{"compound": "MnRuPdAl", "space_group": "F-43m", "system": "on the lattice of MnRuNiAl", "method": "DFT-r2SCAN", "net moment [μB per atom]": 1.02}
{"compound": "MnIrCu2", "space_group": "I4/mmm", "method": "DFT-HSE06", "net moment [μB per atom]": 1.13}
{"compound": "rhombohedral cesium hexafluoroosmate(V)", "space_group": "R-3m", "system": "under +2.4% shear between [1-100] and [11-20]", "method": "HSE12s", "net moment [μB per atom]": 0.38}
{"compound": "tetragonal Mg4Mn4Si3Ge", "space_group": "I4mm", "system": "+1.5% axial strain in the [110] direction", "method": "r²SCAN+rVV10", "remark": "not the ground state; doubtful: the cells may be in different spin or electronic states, so their differences needn't come from the stated change", "net moment [μB per atom]": 0.94}
{"compound": "tetragonal CuMnAs", "space_group": "P4/nmm", "system": "under biaxial strain of -1% in the (001) plane", "method": "HSE12", "remark": "not the ground state; doubtful: it relaxed to a cell whose proportions differ from the given one's by over 8%", "net moment [μB per atom]": 1.64}
{"compound": "tetragonal Ni6AlSi", "space_group": "P4/mmm", "method": "DFT-r2SCAN", "net moment [μB per atom]": 0.15}
{"compound": "cubic manganese aluminum", "space_group": "Pm-3m", "system": "under biaxial strain of -1% in the (111) plane", "method": "TPSS", "net moment [μB per atom]": 1.46}
{"compound": "tetragonal VPd2Pt", "space_group": "P4/mmm", "method": "HISS", "net moment [μB per atom]": 0.42}
{"compound": "cubic TiVRhGa", "space_group": "F-43m", "method": "DFT-PBEsol", "net moment [μB per atom]": 0.74}
{"compound": "antiperovskite Mn3InN", "space_group": "Pm-3m", "method": "MS2", "net moment [μB per atom]": 1.86, "measured": "saturation moment per atom 0.618 μB (perovskite, ferromagnetic, per Mn atom)"}
{"compound": "rhombohedral ordered MnS0.25Te0.75", "space_group": "R3m", "system": "at the lattice parameters of Zn4STe3", "method": "DFT-PBEsol", "net moment [μB per atom]": 2.27}
{"compound": "tetragonal Sr2Fe2OSe2F2", "space_group": "I4/mmm", "system": "at 12 GPa", "method": "DFT-PBEsol", "net moment [μB per atom]": 0.51}
{"compound": "hexagonal close-packed nickel", "method": "DFT-HSE06", "remark": "doubtful: the run may have ended in a false, metastable or unconverged electronic or spin state", "net moment [μB per atom]": 0.91, "measured": "Ni (fcc, Fm-3m): saturation moment per atom 0.6 μB"}
{"compound": "Er2SbO2", "space_group": "I4/mmm", "system": "on the lattice of La2SbO2", "method": "DFT-HSE06", "net moment [μB per atom]": 1.19}
{"compound": "tetragonal Fe2Co", "space_group": "I4/mmm", "method": "DFT-HSE06", "net moment [μB per atom]": 2.62}
{"compound": "Cu2MnTiS2Se2", "space_group": "Fmm2", "method": "r²SCAN+rVV10", "remark": "not the ground state", "net moment [μB per atom]": 0.62}
{"compound": "orthorhombic iron monoaluminide", "space_group": "Imma", "method": "DFT-r2SCAN", "net moment [μB per atom]": 1.09}
{"compound": "orthorhombic HfZr2VN4", "space_group": "Pmmm", "method": "DFT (LDA)", "net moment [μB per atom]": 0.00}
{"compound": "trigonal V2SSeTe2", "space_group": "P3m1", "method": "DFT-HSE06", "net moment [μB per atom]": 0.44}
{"compound": "orthorhombic Gd2Co2Si5Ge", "space_group": "Amm2", "method": "DFT-r2SCAN", "net moment [μB per atom]": 1.39}
{"compound": "cubic Sr2IrNiO6", "space_group": "Fm-3m", "method": "rev-vdW-DF2+SOC", "net moment [μB per atom]": 0.00}
{"compound": "tetragonal CuZnHgBO4", "space_group": "I-4", "method": "AM05+U", "net moment [μB per atom]": 0.01}
{"compound": "Au2CrO2", "space_group": "P-3m1", "system": "-1% biaxial strain in the (0001) plane", "method": "WC", "remark": "doubtful: the k-mesh, or the interpolation on it, may be too coarse", "net moment [μB per atom]": 0.54}
{"compound": "cubic BaFeO3", "space_group": "Pm-3m", "system": "at 1.5 GPa", "method": "DFT-HSE06", "net moment [μB per atom]": 0.80, "measured": "BaFeO3 (cubic perovskite, Pm-3m) at ambient pressure: saturation moment per atom 0.7 μB (powder, in a saturating field, magnetisation)"}